{"formula": "B2 MnNi", "sg": "Pm-3m", "case": "+2.4% biaxial strain in the (110) plane, other dimensions held", "xc": "DFT-PBE", "remark": "not the ground state", "net spin moment [μ_B/atom]": 0.00}
{"formula": "hexagonal AgBiO₂", "sg": "P6₃/mmc", "xc": "DFT-PBE", "ε∞ (isotropic average)": 6.478, "mean long-wavelength refractive index": 2.545}
{"formula": "orthorhombic CoNi₃Si₈", "sg": "Pmmm", "case": "+1% (001) biaxial strain", "xc": "DFT-PBEsol", "near-Fermi-level density of states (DOS, window half-width ≈ 0.4 eV) [states/eV per atom]": 0.224}
{"formula": "orthorhombic Ru₃Ti", "sg": "Immm", "xc": "PET-MAD-S 1.6 (machine-learned potential)", "formation energy [eV atom⁻¹]": -0.19}
{"formula": "hexagonal PbHgSSe", "sg": "P6₃mc", "xc": "DFT (r2SCAN)", "conduction-band effective mass [m_0]": 0.25}
{"formula": "Pb2ZrTiO6", "sg": "P4/mmm", "xc": "BLYP", "theoretical smallest direct gap [eV]": 1.777}
{"formula": "tetragonal Ag₃CuNi₂Sn₂", "sg": "P4̄m2", "case": "+1.6% strain along [100], no Poisson relaxation", "xc": "DFT (LDA)", "near-Fermi-level density of states (DOS, window half-width ≈ 0.2 eV) [states/eV per atom]": 0.476}
{"formula": "NaNbO2", "sg": "P63/mmc", "xc": "DFT-PBE", "a [angstrom]": 2.977, "unit-cell parameter c [angstrom]": 11.65, "volumetric mass density [g/cc]": 5.494, "average distance from each atom to its closest neighbor [angstrom]": 2.207, "expt.": "a = 2.955, c = 11.647 Å (diffraction)"}
{"formula": "tetragonal ordered AlAs₀.₅Sb₀.₅", "sg": "P4̄m2", "case": "+2% (001) biaxial strain", "xc": "revPBE", "conduction-band effective mass [m_0]": 0.10}
{"formula": "monoclinic In₅Al₂N₇", "sg": "C2", "case": "-0.8% (001) biaxial strain", "xc": "GFN1-xTB (tight binding)", "volume [Å3/atom]": 15.6}
{"formula": "hexagonal TiMoCo₄", "sg": "P6̄m2", "case": "[0001]–[11̄00] shear strain: +1.2%", "xc": "SevenNet-l3i5 (machine-learned potential)", "E_strain [meV per atom]": 0.237, "shear component of the stress tensor [GPa]": 0.521}
{"formula": "InGa2AlSe6", "sg": "R3", "case": "-3% uniaxial strain along [0001]", "xc": "PET-MAD-S 1.6 (machine-learned potential)", "volume [Å3/atom]": 22.0}
{"formula": "orthorhombic Be₃ZnO₄", "sg": "Amm2", "xc": "DFT-PBE", "softest optical mode frequency at q = 0 (negative if unstable) [cm⁻¹]": 110.4}
{"formula": "hexagonal ordered W₀.₅Mo₀.₅Sb", "sg": "P6̄m2", "xc": "AM05", "near-Fermi-level density of states (DOS, window half-width ≈ 0.2 eV) [states/eV per atom]": 0.529, "mean Fermi velocity ⟨vF⟩ [10⁵ m/s]": 4.893}
{"formula": "tetragonal AgCuIn₂S₄", "sg": "I4̄", "xc": "DFT (r2SCAN)", "theoretical bandgap [eV]": 0.45}
{"formula": "trigonal ordered W₀.₂₅Mo₀.₇₅Se₀.₇₅Te₁.₂₅", "sg": "P3m1", "xc": "vdW-DF-C09", "remark": "doubtful: it includes the strain energy of another functional's geometry", "formation energy [eV atom⁻¹]": -0.29}
{"formula": "rhombohedral BaB₂ZrO₆", "sg": "R3̄", "case": "+2% (0001) biaxial strain, out-of-plane dimension fixed", "xc": "HSEsol", "theoretical bandgap [eV]": 5.73}
{"formula": "rhombohedral Ca₃AsPO₈", "sg": "R3m", "case": "+1% uniaxial deformation along [112̄0]", "xc": "DFT-PBE", "theoretical smallest direct gap [eV]": 4.334}
{"formula": "tetragonal ordered Mn₃Al₀.₅Ga₀.₅C", "sg": "P4/mmm", "case": "using the Mn₆InGaC₂ cell parameters", "xc": "DFT-PBE", "average distance from each atom to its closest neighbor [angstrom]": 2.091, "⟨d⟩ from the Al site to its 12 NNs [angstrom]": 2.713}
{"formula": "tetragonal ordered CdS₀.₄Se₀.₄Te₀.₂", "sg": "I4̄m2", "case": "-1.5% uniaxial deformation along [001]", "xc": "r2SCANh", "theoretical smallest direct gap [eV]": 1.554}
{"formula": "orthorhombic TaCoSi₂", "sg": "Pmmm", "xc": "PET-OMat-S (machine-learned potential)", "remark": "without LO-TO splitting", "ω_max(Γ) [cm⁻¹]": 355}
{"formula": "orthorhombic Hf₂TaC₃", "sg": "Immm", "xc": "PET-OMAD-S (machine-learned potential)", "G_VRH [GPa]": 172.5, "Young's modulus (Voigt–Reuss–Hill average) [GPa]": 422.9, "Voigt-Reuss-Hill Poisson ratio ν_VRH": 0.226, "longitudinal wave velocity of the polycrystalline aggregate [km s⁻¹]": 5.997, "shear sound speed (polycrystalline) [km s⁻¹]": 3.568, "elastic-constant Debye temperature TD [K]": 517.7}
{"formula": "tetragonal Pb₂CuIn", "sg": "P4/mmm", "xc": "MACE-MPA-0 (machine-learned potential)", "G_VRH [GPa]": 6.36, "Young's modulus (Voigt–Reuss–Hill average) [GPa]": 18.18, "elastic constant C11 [GPa]": 48.04, "elastic constant C12 [GPa]": 40.00, "elastic constant C13 [GPa]": 40.23, "elastic constant C33 [GPa]": 50.71}
{"formula": "β-Si₃N₄", "case": "+1% (0001) biaxial strain", "xc": "PET-OMat-S+D3(BJ) (machine-learned potential)", "E_strain [meV per atom]": 3.442, "mean in-plane stress σ∥ (positive = tensile) [GPa]": 5.279}